crystal & space group & case & theory & remark & result & experiment \\
\hline
CsNdO2 & R-3m & at 2 GPa & r²SCAN & - & cell volume per atom 19.5 Å^3/atom & CsNdO2 (P63/mmc) at ambient pressure: volume 20.03 Å³/atom (diffraction) \\
RbPN$_2$ & Fd$\bar{3}$m & - & rVV10 & without LO-TO splitting & ω$_{max}$(Γ) 1225 cm⁻¹ & - \\
CaAg3Zn2 & P6/mmm & - & PBEsol & - & lowest zone-center optical phonon frequency (negative if imaginary) 49.77 cm⁻¹ & - \\
Ag$_4$SnSb & P4/mmm & - & MS-PBEl & doubtful: it includes the strain energy of another functional's geometry & ΔH$_f$ 0.02 eV per atom & - \\